DFT results

Task: estimate the AM05 result for Ti3O5(OH)2 (space group C2/m).
Answer: volume 11.7 Å³ per atom
Measurements on Ti3O5(OH)2 (C2/m) find a volume of 11.31 Å³/atom (300 K, diffraction).

Q: What does DFT-PBE give for orthorhombic SiSe2?
A: The formation energy is -0.46 eV per atom.
In experiments on SiSe2 (Ibam), the formation enthalpy is -180 kJ/mol (298 K, thermochemical tables).

Q: What does RPBE give for Rb3Ti3O(PO4)3(P2O7) (space group Pca21)?
A: The formation energy is -2.37 eV per atom.

Q: What does r²SCAN+rVV10 give for intermetallic LaAu (space group Pnma)?
A: The formation energy is -0.87 eV per atom.

Q: What does PBE+D3 give for Sr2(VO)3(SeO3)5 (space group Pnma)?
A: The volume is 14.5 Å³ per atom.
Experimentally, Sr2(VO)3(SeO3)5 (Pnma) has a volume of 14.57 Å³/atom (293 K, diffraction).

Q: What does DFT-PBEsol give for the cerium vanadium oxide CeVO4 (space group I41/amd)?
A: The bulk modulus is 122 GPa.
In experiments on it, the bulk modulus is 125 GPa (zircon, powder, 300 K, high-pressure synchrotron XRD).

Q: What does BEEF-vdW give for rhombohedral Bi2Te3 (space group R-3m)?
A: The volume is 38.3 Å³ per atom.
Measurements on Bi2Te3 (R-3m) find a volume of 33.95 Å³/atom (diffraction).

Task: estimate the DFT-PBEsol result for calcite-type FeCO3.
Answer: volume 9.4 Å³ per atom
In experiments on it, the volume is 9.75 Å³/atom (diffraction).

Task: estimate the optB86b-vdW result for B2 TiFe.
Answer: magnetic moment 0.00 μB per atom

Task: estimate the rVV10 result for B2 NiGa.
Answer: lattice constant a 2.934 Å
Experimentally, NiGa (Pm-3m) has a = 2.88 Å (CsCl type).

Q: What does BEEF-vdW give for Pb2VO2(SeO3)2Cl (space group P21)?
A: The formation energy is -1.36 eV per atom.

Task: estimate the AM05 result for intermetallic UAl3 (space group Pm-3m) (remark: in its own antiferromagnetic order).
Answer: magnetic moment 0.00 μB per atom

Task: estimate the HSE06+D3 result for rock-salt CsF (space group Fm-3m).
Answer: isotropic shear modulus 11.1 GPa, isotropic Young's modulus 29.2 GPa, isotropic Poisson's ratio 0.320, elastic constant C11 54.2 GPa, elastic constant C12 13.4 GPa and elastic constant C13 13.4 GPa
When it is measured, the shear modulus is 9.61 GPa (NaCl structure, polycrystal, 298 K, Voigt-Reuss-Hill average of single-crystal constants, from single-crystal elastic constants), the Young's modulus is 25.41 GPa (NaCl structure, polycrystal, 298 K, Voigt-Reuss-Hill average of single-crystal constants, from single-crystal elastic constants), the Poisson's ratio is 0.323 (NaCl structure, polycrystal, 298 K, Voigt-Reuss-Hill average of single-crystal constants, from single-crystal elastic constants), the C11 is 44.06 GPa (NaCl structure, single crystal, 298 K, adiabatic, ultrasonic) and the C12 is 12.45 GPa (300 K).

Task: estimate the optB88-vdW result for the zinc indium sulfide Zn3In2S6 (space group P3m1).
Answer: formation energy -0.70 eV per atom

Q: What does DD-r²SCANH with spin-orbit coupling give for tetragonal BaTiO3 (on the r2SCAN structure)?
A: The calculated band gap is 3.77 eV.
Measurements on it find a band gap of 3.3 eV (perovskite, approximate).

Task: estimate the RPA result for zinc-blende ZnS (space group F-43m) (on the r2SCAN structure).
Answer: formation energy -1.03 eV per atom
As measured, ZnS (F-43m) has a formation enthalpy of -205.98 kJ/mol (sphalerite, 298.15 K).

Task: estimate the HSE06+D3 result for olivine LiMgPO4.
Answer: electronic permittivity 2.56

Task: estimate the hybrid DFT (HSE06) result for the cesium mercury selenide Cs2HgSe2 (space group Pbam).
Answer: calculated band gap 2.77 eV
In the lab, Cs2HgSe2 (Pbam) shows a band gap of 2.9 eV (powder, diffuse reflectance).

Task: estimate the rVV10 result for trirutile ZnSb2O6.
Answer: lattice constant a 4.762 Å and lattice constant c 9.511 Å
Measurements on it find a = 4.67, c = 9.24 Å (ordoñezite).

Task: estimate the DFT (r2SCAN) result for wurtzite GaN.
Answer: electronic permittivity 5.42
Experiment gives it an electronic permittivity of 5.35 (hexagonal, 298 K).

Q: What does r²SCANh give for LiCrGe2O6 pyroxene?
A: The lattice constant a is 9.499 Å, the lattice constant b is 8.715 Å, the lattice constant c is 5.333 Å and the cell angle β is 102.99 degrees.
Measurements on it find a = 9.792, b = 8.715, c = 5.335 Å (monoclinic pyroxene, low-temperature, 2 K, neutron powder diffraction, on the paper's own axes).

Task: estimate the r²SCAN+rVV10 result for fluorite-type CoSi2 (space group Fm-3m).
Answer: cohesive energy 5.29 eV per atom
When it is measured, the cohesive energy is 341.1 kcal/mol (latent heat of sublimation).

Task: estimate the r²SCAN+D4 result for rock-salt YN.
Answer: lattice constant a 4.883 Å
In experiments on it, a = 4.877 Å (NaCl type, 296 K).

Task: estimate the vdW-DF3-opt2 result for the yttrium cobalt boride YCo3B2 (space group P6/mmm).
Answer: magnetic moment 0.00 μB per atom